crystal	space group	system	observed	theory	remark	result
intermetallic WMo3Ni2Pt2	Pmm2	-	-	DFT (PBE)	-	electronic DOS in a window of about ±0.2 eV centered on the Fermi energy 0.806 states/eV per atom
intermetallic BaZrAl8	C2/m	+2.4% uniaxial deformation along [010]	-	DFT (PBEsol)	-	electronic DOS in a window of about ±0.2 eV centered on the Fermi energy 0.401 states/eV per atom; uniaxial tensile stress (negative in compression) 1.392 GPa
ordered WSi1.5Ge0.5	Amm2	-	-	DFT (LDA)	doubtful	electronic DOS in a window of about ±0.2 eV centered on the Fermi energy 0.144 states/eV per atom
NiAs-type MoN	P63/mmc	-	-	r2SCAN+rVV10	-	electronic DOS in a window of about ±0.2 eV centered on the Fermi energy 0.445 states/eV per atom; ⟨vF⟩ 7.289 10⁵ m/s
intermetallic PdAuPb4	I422	-2.4% biaxial strain parallel to (001)	-	DFT (PBEsol)	-	electronic DOS in a window of about ±0.2 eV centered on the Fermi energy 0.421 states/eV per atom
lanthanum boride LaB6	Pm-3m	-	-	DFT (PBE)	-	electronic DOS in a window of about ±0.2 eV centered on the Fermi energy 0.122 states/eV per atom
NiSi2	Fm-3m	at 4 GPa	NiSi2 (Fm-3m) at ambient pressure: plasma energy 4.6 eV	DFT (PBE)	-	electronic DOS in a window of about ±0.2 eV centered on the Fermi energy 0.297 states/eV per atom; ⟨vF⟩ 6.712 10⁵ m/s; orientationally averaged unscreened plasma frequency 5.624 eV; product of resistivity and electron mean free path, averaged over directions 12.62 10⁻¹⁶ Ω m²
vanadium niobium molybdenum carbide V2Nb2MoC5	R-3m	-	-	DFT (LDA)	-	electronic DOS in a window of about ±0.2 eV centered on the Fermi energy 0.506 states/eV per atom
intermetallic Ni3AuSn2	P-3m1	-	-	DFT (r2SCAN)	-	electronic DOS in a window of about ±0.2 eV centered on the Fermi energy 0.405 states/eV per atom
W2RuAl5	P4/mmm	-	-	DFT (LDA)	-	electronic DOS in a window of about ±0.2 eV centered on the Fermi energy 0.565 states/eV per atom
zirconium titanium telluride Zr6TiTe2	P-62m	-	-	DFT (PBE)	-	electronic DOS in a window of about ±0.2 eV centered on the Fermi energy 0.875 states/eV per atom
intermetallic LuNbMo4	F-43m	-	-	DFT (PBE)	-	electronic DOS in a window of about ±0.2 eV centered on the Fermi energy 0.515 states/eV per atom
ordered Hf0.25Zr0.75	P63/mmc	+1.6% biaxial strain parallel to (0001)	-	DFT (PBEsol)	-	electronic DOS in a window of about ±0.2 eV centered on the Fermi energy 0.919 states/eV per atom; mean in-plane stress (negative in compression) 2.682 GPa
B4N3Sb	Pmm2	-	-	DFT (LDA)	-	electronic DOS in a window of about ±0.2 eV centered on the Fermi energy 0.267 states/eV per atom
HfZrSe3Te	P3m1	-	-	rev-vdW-DF2	-	electronic DOS in a window of about ±0.2 eV centered on the Fermi energy 0.201 states/eV per atom
intermetallic CoCu3	Cmmm	+3% biaxial strain parallel to (001)	-	AM05	doubtful: the average over energy may be far from the value at the Fermi level itself, and can even change the other way	electronic DOS in a window of about ±0.2 eV centered on the Fermi energy 0.717 states/eV per atom; DOS spin polarization near EF -53.04 %
ordered W0.875Mo0.125	P-4m2	+3% uniaxial deformation along [110]	-	TPSS	-	electronic DOS in a window of about ±0.2 eV centered on the Fermi energy 0.353 states/eV per atom
Ba2TiVS6	P-3m1	+0.75% biaxial strain in the (0001) plane	-	DFT (PBE)	doubtful	electronic DOS in a window of about ±0.2 eV centered on the Fermi energy 0.328 states/eV per atom
ZrTiNb2Si4	Pmm2	-	-	DFT (r2SCAN)	-	electronic DOS in a window of about ±0.2 eV centered on the Fermi energy 0.453 states/eV per atom
rutile IrO2	-	at 2 GPa	-	DFT (PBE)	-	electronic DOS in a window of about ±0.2 eV centered on the Fermi energy 0.475 states/eV per atom
As	Pm-3m	-	-	r2SCAN+rVV10	-	electronic DOS in a window of about ±0.2 eV centered on the Fermi energy 0.377 states/eV per atom; ⟨vF⟩ 17.15 10⁵ m/s
TaReSe3Te	P3m1	-	-	r2SCAN+rVV10	-	electronic DOS in a window of about ±0.2 eV centered on the Fermi energy 0.621 states/eV per atom; DOS spin polarization near EF 25.64 %; maximum atom-resolved spin moment 0.609 μB
VCo2Al	Fm-3m	-	ordered moment 0.92 μB (for Co)	WC	-	electronic DOS in a window of about ±0.2 eV centered on the Fermi energy 0.533 states/eV per atom; ⟨vF⟩ 2.370 10⁵ m/s; DOS spin polarization near EF 82.23 %; maximum atom-resolved spin moment 0.876 μB
intermetallic GaYBi2	P3m1	-	-	DFT (PBE)	doubtful	electronic DOS in a window of about ±0.2 eV centered on the Fermi energy 0.076 states/eV per atom